Calculated properties

formula; space group; case; functional; remark; highest phonon wavenumber at q = 0 (without LO–TO splitting) [1/cm]; experimental value
Li2Ca4HgCd; R-3m; -; PBE; without LO-TO splitting; 267; -
Ru₂Pd₂Si₃Ge; Pm; -; PET-OMat-S (machine-learned potential); without LO-TO splitting; 399; -
wurtzite aluminum nitride; -; biaxial ε∥ = -0.75%, (0001) plane; r2SCAN; without LO-TO splitting; 746; AlN (F-43m): highest zone-centre phonon = 646 cm⁻¹ (film, infrared spectroscopic ellipsometry)
LiMgSn; P6₃/mmc; -; MACE-MPA-0 (machine-learned potential); without LO-TO splitting; 272; -
L12 Au₃Ni; Pm3̄m; -; PBEsol; without LO-TO splitting; 178; -
PTO (PbTiO₃); Pm3̄m; fixed PbHfO₃ cell; PBE; without LO-TO splitting; 384; unstrained PbTiO3 (tetragonal perovskite, P4mm): highest zone-centre phonon = 626.8 cm⁻¹ (ceramic, 300 K, unpolarised Raman)
ordered Ga₀.₅Al₀.₅N; P4/mmm; -; PBEsol; without LO-TO splitting; 642; -
RbK₅Br₆; C2/m; -; PBEsol; without LO-TO splitting; 138; -
IrAl₂; I4/mmm; -; MACE-MPA-0 (machine-learned potential); without LO-TO splitting; 437; -
B₂AsSb; P4̄m2; +2% equibiaxial strain in (001), other strain components zero; MACE-MPA-0+D3(BJ) (machine-learned potential); without LO-TO splitting; 476; -
Cs2PbBrI5; I4mm; -; PET-OMAD-S (machine-learned potential); without LO-TO splitting; 133; -
HfGe; P-3m1; -; PBE; without LO-TO splitting; 238; -